crystal; space group; theory; V/N [Å^3/atom]; lab value
GdYAg2Se4; Cmm2; r²SCAN; 24.9; -
MgRh4; I4/m; r²SCAN; 14.1; -
Sr2CaPt4Ga3; P-4m2; r²SCAN; 21.1; -
Rb2Sb4S7; P21/c; r2SCAN+rVV10; 28.1; volume 28.39 Å³/atom (diffraction)